La2PdGa (space group P4/mmm) by DFT (PBEsol) → elastic constant C33 77.89 GPa, elastic constant C44 18.66 GPa, Poisson's ratio (Hill average) 0.373, longitudinal speed of sound in a polycrystal 3.469 km/s, transverse speed of sound in a polycrystal 1.561 km/s, elastic Debye temperature 180.1 K
SrSi2 (space group P-3m1) by r2SCAN meta-GGA → elastic constant C33 85.25 GPa, elastic constant C44 47.35 GPa, Poisson's ratio (Hill average) 0.217, longitudinal speed of sound in a polycrystal 5.919 km/s, transverse speed of sound in a polycrystal 3.559 km/s, elastic Debye temperature 409.4 K [expt.: SrSi2 (P4332): Debye temperature = 380 K (polycrystal, from elastic constants, quoted from Hashimoto et al.)]
YNi$_{3}$Si$_{2}$ (space group P6/mmm, #191) by DFT (PBEsol) → elastic constant C33 332.3 GPa, elastic constant C44 94.67 GPa, Poisson's ratio (Hill average) 0.288, longitudinal speed of sound in a polycrystal 6.497 km/s, transverse speed of sound in a polycrystal 3.543 km/s, elastic Debye temperature 493.5 K
Ti$_{3}$TaIn$_{2}$ (space group P-3m1, #164) by DFT (PBEsol) → elastic constant C33 237.2 GPa, elastic constant C44 61.06 GPa, Poisson's ratio (Hill average) 0.319, longitudinal speed of sound in a polycrystal 4.840 km/s, transverse speed of sound in a polycrystal 2.493 km/s, elastic Debye temperature 318.4 K
VMoMnFeAl (space group R3m, #160) by DFT (PBEsol) → elastic constant C33 420.8 GPa, elastic constant C44 118.3 GPa, Poisson's ratio (Hill average) 0.278, longitudinal speed of sound in a polycrystal 7.252 km/s, transverse speed of sound in a polycrystal 4.019 km/s, elastic Debye temperature 578.0 K
Ca$_{2}$Ir$_{2}$GaGe (space group P4mm, #99) by DFT (PBEsol) → elastic constant C33 95.13 GPa, elastic constant C44 34.68 GPa, Poisson's ratio (Hill average) 0.240, longitudinal speed of sound in a polycrystal 4.072 km/s, transverse speed of sound in a polycrystal 2.381 km/s, elastic Debye temperature 288.6 K
CaPtSiGe$_{2}$ (space group I4mm, #107) by DFT (PBEsol) → elastic constant C33 147.9 GPa, elastic constant C44 38.70 GPa, Poisson's ratio (Hill average) 0.350, longitudinal speed of sound in a polycrystal 4.448 km/s, transverse speed of sound in a polycrystal 2.136 km/s, elastic Debye temperature 269.1 K
MoCo$_{3}$Si$_{5}$ (space group P3m1, #156) by DFT (PBEsol) → elastic constant C33 332.1 GPa, elastic constant C44 88.25 GPa, Poisson's ratio (Hill average) 0.304, longitudinal speed of sound in a polycrystal 7.404 km/s, transverse speed of sound in a polycrystal 3.926 km/s, elastic Debye temperature 555.5 K
Ti$_{3}$Nb$_{2}$Ru$_{5}$ (space group P4/mmm, #123) by DFT (PBEsol) → elastic constant C33 361.1 GPa, elastic constant C44 91.35 GPa, Poisson's ratio (Hill average) 0.328, longitudinal speed of sound in a polycrystal 6.249 km/s, transverse speed of sound in a polycrystal 3.161 km/s, elastic Debye temperature 431.3 K
BaBi$_{2}$O$_{6}$ (space group P-31m, #162) by DFT (PBEsol) → elastic constant C33 79.62 GPa, elastic constant C44 29.36 GPa, Poisson's ratio (Hill average) 0.319, longitudinal speed of sound in a polycrystal 4.084 km/s, transverse speed of sound in a polycrystal 2.105 km/s, elastic Debye temperature 271.3 K
Zr$_{2}$PtSi$_{2}$ (space group P4/mbm, #127) by DFT (PBEsol) → elastic constant C33 236.2 GPa, elastic constant C44 121.7 GPa, Poisson's ratio (Hill average) 0.274, longitudinal speed of sound in a polycrystal 5.905 km/s, transverse speed of sound in a polycrystal 3.294 km/s, elastic Debye temperature 428.8 K
TaNb4Ti2C7 (space group R-3m) by DFT (PBEsol) → elastic constant C33 537.3 GPa, elastic constant C44 237.1 GPa, Poisson's ratio (Hill average) 0.223
V3S2 (space group I4/mmm) by rVV10 → elastic constant C33 66.80 GPa, elastic constant C44 15.57 GPa, Poisson's ratio (Hill average) 0.247
WRh$_{3}$Al$_{2}$ (space group P4/mmm, #123) by DFT (PBEsol) → elastic constant C33 357.3 GPa, elastic constant C44 162.3 GPa, Poisson's ratio (Hill average) 0.265, longitudinal speed of sound in a polycrystal 6.203 km/s, transverse speed of sound in a polycrystal 3.508 km/s, elastic Debye temperature 487.5 K
HfTiAuCu (space group P4mm, #99) by DFT (PBEsol) → elastic constant C33 225.3 GPa, elastic constant C44 90.12 GPa, Poisson's ratio (Hill average) 0.304
MgCuP (space group P4/nmm, #129) by DFT (PBEsol) → elastic constant C33 173.1 GPa, elastic constant C44 61.84 GPa, Poisson's ratio (Hill average) 0.292